First-principles data

frankdicksonite (barium fluoride) (under 5 GPa pressure) was studied in PET-OMAD-S (machine-learned potential), where its mean κ_lat (T = 300 K) equals 13.45 W/m-K and its isotopically pure lattice thermal conductivity κ_pure at room temperature, averaged over x, y and z equals 13.52 W/m-K. When BaF2 (Fm-3m) at ambient pressure is measured, the thermal conductivity is 6.8 W/(m K) (300 K). double perovskite Ba2MgWO6 (space group Fm-3m) was studied in DFT-PBEsol, where its mean atomic volume equals 13.1 Å^3/atom. In the lab, it shows a volume of 13.35 Å³/atom (diffraction). SnSi5 (space group I-4m2) (+1.5% (001) biaxial strain) was studied in B3LYP, where its calculated electronic band gap equals 1.52 eV. Ti2MoB6 (space group R-3m) was studied in DFT-PBE, where its mean density of states in a window of roughly ±0.4 eV centred on EF equals 0.300 states/eV per atom, its arithmetic mean of the Voigt and Reuss shear moduli equals 234.4 GPa, its E_VRH equals 547.3 GPa, its largest normal-mode wavenumber at the simulation cell's Brillouin-zone center equals 874.0 cm^-1, its ΔH_mix relative to MoB2 (P6/mmm) and TiB2 (P6/mmm) equals -36.02 meV/atom and its VRH Poisson's ratio equals 0.167.